Simulation summary

Calculations on Mg<sub>3</sub>MoN<sub>4</sub> (Pmn2<sub>1</sub>) (start: r²SCAN) with G0W0 from r2SCAN yield a smallest vertical quasi-particle gap at the G₀W₀ level with an r²SCAN reference of 4.89 eV and a smallest vertical gap minus band gap by single-shot GW on r2SCAN orbitals of 0.07 eV.
Calculations on NdTe<sub>2</sub>Tl (R-3m) (start: r²SCAN) with G0W0 from r2SCAN (remark: 4f levels left out) yield a smallest vertical quasi-particle gap at the G₀W₀ level with an r²SCAN reference of 2.38 eV and a smallest vertical gap minus band gap by single-shot GW on r2SCAN orbitals of 0.91 eV.
With G0W0 from r2SCAN, we obtain for MgCN<sub>2</sub> (magnesium cyanamide) (R-3m) (start: r²SCAN) a smallest vertical quasi-particle gap at the G₀W₀ level with an r²SCAN reference of 7.21 eV and a smallest vertical gap minus band gap by single-shot GW on r2SCAN orbitals of 0.48 eV.
With G0W0 from r2SCAN, we obtain for AgAlSeTe (I2<sub>1</sub>2<sub>1</sub>2<sub>1</sub>) (start: r²SCAN) a smallest vertical quasi-particle gap at the G₀W₀ level with an r²SCAN reference of 2.35 eV and a smallest vertical gap minus band gap by single-shot GW on r2SCAN orbitals of 0.00 eV.
With G0W0 from r2SCAN, we obtain for CdK<sub>2</sub>Te<sub>2</sub> (Ibam) (start: r²SCAN) a smallest vertical quasi-particle gap at the G₀W₀ level with an r²SCAN reference of 3.38 eV and a smallest vertical gap minus band gap by single-shot GW on r2SCAN orbitals of 0.00 eV.
With G0W0 from r2SCAN, we obtain for Al<sub>2</sub>GaN<sub>3</sub> (Cm) (start: r²SCAN) a smallest vertical quasi-particle gap at the G₀W₀ level with an r²SCAN reference of 5.23 eV and a smallest vertical gap minus band gap by single-shot GW on r2SCAN orbitals of 0.00 eV. When Al2GaN3 (alloy, P63mc) is measured, the band gap is 4.87 eV (film, optical transmittance and reflectance).
Calculations on Ga<sub>2</sub>GeN<sub>4</sub>Zn (I-42m) (start: r²SCAN) with G0W0 from r2SCAN yield a smallest vertical quasi-particle gap at the G₀W₀ level with an r²SCAN reference of 3.30 eV and a smallest vertical gap minus band gap by single-shot GW on r2SCAN orbitals of 0.00 eV. As measured, Ga2GeN4Zn (alloy, P63mc) has a band gap of 3.02 eV.
Calculations on In<sub>6</sub>S<sub>7</sub> (hexaindium heptasulfide) (P2<sub>1</sub>/m) (start: r²SCAN) with G0W0 from r2SCAN yield a smallest vertical quasi-particle gap at the G₀W₀ level with an r²SCAN reference of 0.92 eV and a smallest vertical gap minus band gap by single-shot GW on r2SCAN orbitals of 0.00 eV. In experiments on it, the band gap is 0.75 eV (intrinsic dark conductivity).
Calculations on InNaSn<sub>2</sub> (P2<sub>1</sub>2<sub>1</sub>2<sub>1</sub>) (start: r²SCAN) with G0W0 from r2SCAN yield a smallest vertical quasi-particle gap at the G₀W₀ level with an r²SCAN reference of 0.73 eV and a smallest vertical gap minus band gap by single-shot GW on r2SCAN orbitals of 0.24 eV.
With G0W0 from r2SCAN, we obtain for HgCd2Te3 (Cc) (start: r²SCAN) a smallest vertical quasi-particle gap at the G₀W₀ level with an r²SCAN reference of 1.05 eV and a smallest vertical gap minus band gap by single-shot GW on r2SCAN orbitals of 0.00 eV.
Calculations on 10H-zinc sulfide (P6<sub>3</sub>mc) (start: r²SCAN) with G0W0 from r2SCAN yield a smallest vertical quasi-particle gap at the G₀W₀ level with an r²SCAN reference of 3.68 eV and a smallest vertical gap minus band gap by single-shot GW on r2SCAN orbitals of 0.00 eV. In the lab, ZnS (sphalerite, F-43m) shows a band gap of 3.67 eV.
Calculations on Ca<sub>2</sub>Ge<sub>7</sub>O<sub>16</sub> (P-4b2) (start: r²SCAN) with G0W0 from r2SCAN yield a smallest vertical quasi-particle gap at the G₀W₀ level with an r²SCAN reference of 6.03 eV and a smallest vertical gap minus band gap by single-shot GW on r2SCAN orbitals of 0.04 eV. As measured, it has an optical gap of 5.5 eV (powder, diffuse reflectance).
With G0W0 from r2SCAN, we obtain for Bi<sub>2</sub>O<sub>2</sub>S (bismuth oxysulfide) (Pnnm) (start: r²SCAN) a smallest vertical quasi-particle gap at the G₀W₀ level with an r²SCAN reference of 2.15 eV and a smallest vertical gap minus band gap by single-shot GW on r2SCAN orbitals of 0.43 eV.
With G0W0 from r2SCAN, we obtain for Bi3O2Se3 (I4/mmm) (start: r²SCAN) a smallest vertical quasi-particle gap at the G₀W₀ level with an r²SCAN reference of 1.04 eV and a smallest vertical gap minus band gap by single-shot GW on r2SCAN orbitals of 0.01 eV.
Calculations on GeP<sub>4</sub>SnZn<sub>2</sub> (I-4) (start: r²SCAN) with G0W0 from r2SCAN yield a smallest vertical quasi-particle gap at the G₀W₀ level with an r²SCAN reference of 2.01 eV and a smallest vertical gap minus band gap by single-shot GW on r2SCAN orbitals of 0.07 eV.
With G0W0 from r2SCAN, we obtain for chalcopyrite cadmium silicon arsenide (start: r²SCAN) a smallest vertical quasi-particle gap at the G₀W₀ level with an r²SCAN reference of 1.49 eV and a smallest vertical gap minus band gap by single-shot GW on r2SCAN orbitals of 0.00 eV. In the lab, CdSiAs2 (I-42d) shows a band gap of 1.51 eV (chalcopyrite).